Computed values

SnPb2CGe2 in I-4m2 | PET-OMat-S (machine-learned potential) | lowest optical phonon at the zone centre (negative if imaginary): 40.38 cm⁻¹
GeSSe, 2D form | PBE | formation energy: -0.17 eV/atom
Al2Cu in P-3m1 | r2SCAN (remark: without LO-TO splitting) | highest zone-center phonon frequency: 354 cm-1
antiperovskite Sc3AlC | r2SCAN | shear modulus (Hill average): 89.85 GPa | Young's modulus (Hill average): 209.8 GPa | elastic constant C11: 232.4 GPa | elastic constant C12: 41.49 GPa | elastic constant C44: 86.30 GPa | Poisson's ratio (Hill average): 0.167
Ti2NbVO8 in Pmmm, -1% biaxial strain in the (100) plane | PBEsol | density of states within about 0.4 eV of the Fermi level: 0.424 states/eV per atom | spin polarisation near the Fermi level: 62.30 % | largest spin moment on one atom: 1.253 μB | energy relative to the unstrained cell: 2.841 meV/atom | mean in-plane stress, positive in tension: -3.825 GPa
Zn4S3O in Cm, -1.2% (010) biaxial strain | PBEsol+D3 | theoretical band gap: 0.90 eV
ordered Cd0.8Zn0.2Se in I-4m2, uniaxial strain ε = +0.8% along [001] | r2SCAN | mean transverse strain: -0.333 %
LuGaAl2O6 in R3 | MACE-MPA-0 (machine-learned potential) | formation energy: -2.99 eV/atom
α-quartz silica | PET-OMAD-S+D3(BJ) (machine-learned potential) | volume: 12.3 Å³/atom; vs observed: volume 12.58 Å³/atom (298 K, diffraction)
TaNbS5 in Imma | PBE | density of states within about 0.4 eV of the Fermi level: 0.413 states/eV per atom
4H-zinc selenide in P63mc, +1.2% (0001) biaxial strain | PBEsol (remark: doubtful) | static dielectric constant: 10.4; vs observed: unstrained ZnSe (zincblende, F-43m): static permittivity 9.2
MgSb2O5 in Cmcm | MACE-MPA-0 (machine-learned potential) | formation energy: -1.73 eV/atom
chalcopyrite MgSiP2 in I-42d, -1.5% biaxial strain in the (001) plane | mBJ | hole mass (harmonic mean over directions): 0.448 m_e
ordered Sn0.4Ge0.3Si0.3 in R3m | revTPSS (remark: doubtful: it includes the strain energy of another functional's geometry) | formation energy: 0.13 eV/atom
VRu2TaO8 in Cmm2 | SevenNet-0 (machine-learned potential) (remark: without LO-TO splitting) | highest zone-center phonon frequency: 660 cm-1
PbFCl-type lanthanum oxychloride, +1.5% (100) biaxial strain | PBE | lowest optical phonon at the zone centre (negative if imaginary): 93.28 cm⁻¹ | mean electronic relative permittivity: 4.248 | long-wavelength refractive index (mean over directions): 2.061
HgCu4S3Se2 in Cm | LDA | density of states within about 0.2 eV of the Fermi level: 0.731 states/eV per atom
silicon (Si) in I-43m, uniaxial strain ε = +3.6% along [001] | HSE06@PBE | theoretical smallest direct gap: 1.768 eV; vs observed: unstrained Si (diamond, Fd-3m): smallest direct gap 3.4 eV (approximate)
BaMg4 in I4/mmm | PBE | volume: 32.7 Å³/atom
CuHfTiBi3 in Pmm2 | PET-OMat-S (machine-learned potential) | lowest optical phonon at the zone centre (negative if imaginary): 48.97 cm⁻¹
Pt3PdGe2Si2 in Pm, +1.5% biaxial strain in the (010) plane, other dimensions held | PBE | density of states within about 0.2 eV of the Fermi level: 0.281 states/eV per atom
ordered In0.75Ga0.25Se0.75S0.25 in P3m1, +1% (0001) biaxial strain | r2SCAN+D3(BJ) | volume: 27.9 Å³/atom
NaGe5 in P-421m | LDA | density of states within about 0.4 eV of the Fermi level: 0.198 states/eV per atom
FeCo2 in P-6m2, -2.4% (0001) biaxial strain | PBEsol (remark: doubtful) | lattice constant a: 2.384 Å | lattice constant c: 11.85 Å | density: 9.897 g/cm³ | mean distance to the nearest neighbour: 2.384 Å | shortest distance from Co to its first shell of neighbours: 2.384 Å | longest distance from Co to its first shell of neighbours: 2.435 Å